{"formula": "indium gallium aluminum arsenide InGa₂AlAs₄", "sg": "R3m", "case": "[0001] axis strained by -3%, remaining dimensions unchanged", "xc": "PBE", "remark": "doubtful: the gap is so narrow that the bands may be inverted", "mean electron effective mass [electron masses]": 0.03}
{"formula": "titanium copper antimonide TiCuSb", "sg": "P6₃/mmc", "xc": "r2SCAN", "density of states within about 0.2 eV of the Fermi level [states/eV per atom]": 1.112}
{"formula": "Pt2Si", "sg": "P-62m", "xc": "r2SCAN", "remark": "doubtful: it includes the strain energy of another functional's geometry", "formation energy [eV per atom]": -0.64, "lab value": "Pt2Si (I4/mmm): formation enthalpy -213 kJ/mol (298 K)"}
{"formula": "CsCdI₃ (cesium cadmium triiodide)", "sg": "Pm-3m", "xc": "PBEsol", "lowest optical phonon at the zone centre (negative if imaginary) [cm⁻¹]": 10.95}
{"formula": "ZnSnN₂ (zinc tin nitride)", "sg": "R3m", "xc": "PBE+D3(BJ)", "bulk modulus [GPa]": 128}
{"formula": "Nb2SiN", "sg": "P4/mmm", "case": "+1.5% shear strain between [110] and [001]", "xc": "r2SCAN", "density of states within about 0.2 eV of the Fermi level [states/eV per atom]": 0.576, "mean Fermi velocity [10⁵ m/s]": 5.818, "energy relative to the unstrained cell [meV/atom]": 0.749, "shear stress [GPa]": 1.149}
{"formula": "HfZrO₄ (HZO)", "sg": "Pc", "case": "pressurized to 5 GPa", "xc": "HSE03", "theoretical smallest direct gap [eV]": 5.417}
{"formula": "intermetallic TiWZn₆", "sg": "P4/mmm", "case": "(001) biaxial strain, ε = +3%", "xc": "vdW-DF2", "volume [Å³ per atom]": 15.8}
{"formula": "BP (boron phosphide)", "sg": "F-43m", "case": "constrained to the BAs lattice", "xc": "PW91", "hole mass (harmonic mean over directions) [m_e]": 0.280}
{"formula": "tantalum tungsten oxide Ta₃WO₈", "sg": "P2/m", "xc": "PET-OMat-S (machine-learned potential)", "remark": "doubtful: it relaxed to a cell whose proportions differ from the given one's by over 8%; without LO-TO splitting", "highest zone-center phonon frequency [cm⁻¹]": 768}
{"formula": "intermetallic MgAgZn₂", "sg": "Fm-3m", "case": "pressurized to 12 GPa", "xc": "PET-MAD-S 1.6 (machine-learned potential)", "lowest optical phonon at the zone centre (negative if imaginary) [cm⁻¹]": 154.3}
{"formula": "YSc2In2N5", "sg": "Immm", "case": "-0.8% biaxial strain in the (001) plane", "xc": "PBE", "remark": "without LO-TO splitting", "highest zone-center phonon frequency [cm⁻¹]": 576}
{"formula": "In2NBr", "sg": "R3m", "xc": "PBEsol", "volume [Å³ per atom]": 23.5}
{"formula": "strontium zirconium ruthenium silicide SrZrRu₂Si₂", "sg": "P4mm", "xc": "PBE", "density [g/cm³]": 5.848, "mean distance to the nearest neighbour [Å]": 2.615, "lattice constant a [Å]": 4.155, "lattice constant c [Å]": 7.189, "mean distance from the Zr site to its 9 nearest neighbours [Å]": 2.894}
{"formula": "Bi₂Se₃ (bismuth selenide)", "case": "two-dimensional (2D) nanosheet", "xc": "LDA", "theoretical smallest direct gap [eV]": 1.214}
{"formula": "delta′-dititanium nitride", "sg": "I4₁/amd", "case": "(001) biaxial strain, ε = +3%", "xc": "r²SCAN+rVV10", "density of states within about 0.2 eV of the Fermi level [states/eV per atom]": 0.515}
{"formula": "SnO (tin monoxide)", "sg": "Pmn2₁", "case": "(010) biaxial strain, ε = -1%", "xc": "LDA", "remark": "without LO-TO splitting", "highest zone-center phonon frequency [cm⁻¹]": 471}
{"formula": "Cs4CdPb3Br12", "sg": "Im-3m", "case": "+1.2% biaxial strain in the (001) plane", "xc": "PBEsol", "remark": "doubtful", "hole mass (harmonic mean over directions) [m_e]": 0.298}
{"formula": "CrWO₃F₂", "sg": "P2₁/m", "xc": "PBE+U", "volume [Å³ per atom]": 14.2}
{"formula": "TiHfO4", "sg": "Cmmm", "case": "-0.8% biaxial strain in the (001) plane", "xc": "GLLB-SC", "hole mass (harmonic mean over directions) [m_e]": 2.370}
{"formula": "ZrN", "sg": "P63/mmc", "case": "started as P-3m1", "xc": "LAK", "formation energy [eV per atom]": -1.79, "lab value": "ZrN (Fm-3m): formation enthalpy -365.3 kJ/mol, or -1.893 eV/atom (298 K, NIST-JANAF thermochemical tables)"}
{"formula": "TaNbN2", "sg": "P-6", "xc": "PBE", "density of states within about 0.4 eV of the Fermi level [states/eV per atom]": 0.088, "energy relative to the P-62m order [meV/atom]": -1.256}
{"formula": "Ge₂COS", "sg": "Cc", "case": "(001) biaxial strain, ε = +0.75%", "xc": "MS2", "hole mass (harmonic mean over directions) [m_e]": 1.551}
{"formula": "CdSnO2", "case": "sheet", "xc": "PBE", "electron affinity [eV]": 3.27}